First-principles data

LiHoCu2Cl6 [Pmn2_1, orthorhombic]; HSE06 (remark: 4f levels left out); calculated band gap E$_{g}$: 4.54 eV
Na$_{3}$LuF$_{6}$ [#206]; r2SCAN; magnetic moment: 0.00 μB/atom
KMg$_{2}$Zn$_{2}$As$_{3}$ [#115]; r2SCAN; density ρ: 3.94 g/cc; cohesive energy: 2.58 eV/atom
SnBrF3 [I4mm]; HSE06; calculated band gap E$_{g}$: 3.04 eV
NaBe$_{2}$As$_{2}$ [#164]; anisotropic Eliashberg theory in PBEsol; anisotropic Eliashberg T$_{c}$: 1.5 K
LaPdSi3 [Cmmm]; r2SCAN+rVV10; magnetic moment: 0.00 μB/atom
LiAgGe$_{2}$Te$_{3}$ [#160]; r2SCAN+rVV10; frequency of the lowest-lying optic mode at the zone centre: -57 cm-1; highest zone-centre phonon wavenumber with the longitudinal-optical (LO) correction: 317 cm-1
Na$_{2}$HPO$_{4}$ (disodium hydrogen phosphate) [#31]; PBEsol; minimum principal piezoelectric strain coefficient for a field along the polar axis: -3.6 pC/N; maximum thickness-shear electromechanical coupling coefficient k²: 5.4 %; highest e$_{31}$,f of a substrate-clamped film: 0.35 C/m²; (e$_{31}$,f²/ε)_max: 2.9 GPa
CaMgCu3Zn [P-6m2]; r2SCAN; RMS Fermi velocity v$_{F}$,rms: 8.58 10⁵ m/s
BeAs [#119]; r2SCAN; magnetic moment: 0.00 μB/atom
Rb$_{2}$BrF$_{3}$ [#12]; r2SCAN+rVV10; calculated band gap E$_{g}$: 3.79 eV
NbRh [#123]; linear response in PBEsol; dimensionless e-ph coupling constant: 0.79
Pt$_{2}$NiGe [#123]; r2SCAN; E$_{f}$: -0.27 eV/atom
Th$_{2}$Be$_{3}$Ge [#187]; r2SCAN; E$_{f}$: -0.30 eV/atom
MoSi [#129]; PBEsol; density ρ: 7.48 g/cc; density of states at the Fermi level: 0.32 per eV per atom
CaHI (calcium hydride iodide) [#129]; rev-vdW-DF2; E$_{f}$: -1.19 eV/atom
BaHSBr [#160]; r2SCAN+rVV10; density ρ: 3.47 g/cc; formation energy with respect to competing phases: 60 meV atom⁻¹; cohesive energy: 3.87 eV/atom
BaMgAs2O7 [P21/c]; r2SCAN+rVV10; ħω_ph at 90% of cumulative ionic screening: 116 meV
SrPbO3 [R3c]; r2SCAN; E$_{f}$: -1.91 eV/atom [observed: SrPbO3 (Pnma): formation enthalpy = -949.4 kJ/mol (powder, 298.15 K, isoperibol solution calorimetry in 6M HCl)]
AuBiSbAs5P8 [Pnma]; LDA; E$_{f}$: 0.04 eV/atom
RbICl$_{2}$ (rubidium dichloroiodide) [#166]; r2SCAN+rVV10; highest Γ-point phonon frequency without LO–TO splitting: 265 cm-1; phonon frequency ω of the strongest Raman-active mode with 120 < ω < 400 cm⁻¹: 265 cm-1; Raman scattering efficiency of the strongest peak in the 120–400 cm⁻¹ range: 732.3 10⁻⁹ per cm and steradian; Raman efficiency summed over all non-longitudinal modes between 120 and 400 cm⁻¹: 732.3 10⁻⁹ per cm and steradian; area of the dominant Raman band in the 120–400 cm⁻¹ window normalised to the whole-spectrum area: 34 %
A15 Nb$_{3}$Bi; r2SCAN; majority-minus-minority spin polarisation of the current: 0.0 %
CaCoSi$_{2}$O$_{6}$ [#15]; derived from harmonic phonons (r2SCAN+U, with PBEsol+U's Born charges); C$_{V}$/V (r2SCAN+U, harmonic, T = 298 K): 2.51 MJ/(m³·K)
BaPtS$_{2}$ [#127]; r2SCAN+rVV10; density ρ: 7.20 g/cc; formation energy with respect to competing phases: 27 meV atom⁻¹; cohesive energy: 5.08 eV/atom
CaMg5Sb2As2 [P-3m1]; HSE06; calculated direct band gap: 1.33 eV
LaFeN$_{2}$ [#122]; r2SCAN; density ρ: 6.46 g/cc; cohesive energy: 5.31 eV/atom
Ra2SrI6 [Immm]; r2SCAN+rVV10 (remark: without LO-TO splitting); highest Γ-point phonon frequency: 95 cm-1
Pt3CuB [R3c]; r2SCAN; E$_{f}$: -0.19 eV/atom
Cs2CrCl6 [I4/mmm]; r2SCAN+rVV10; calculated direct band gap: 0.28 eV
CaYNiH$_{5}$ [#44]; r2SCAN; volume per atom: 9.9 Å^3/atom
RbCu$_{2}$Br$_{3}$ [#63]; r2SCAN; high-frequency relative permittivity: 3.59
NaAlH$_{4}$ (sodium alanate) [#36]; HSE06; calculated direct band gap: 3.20 eV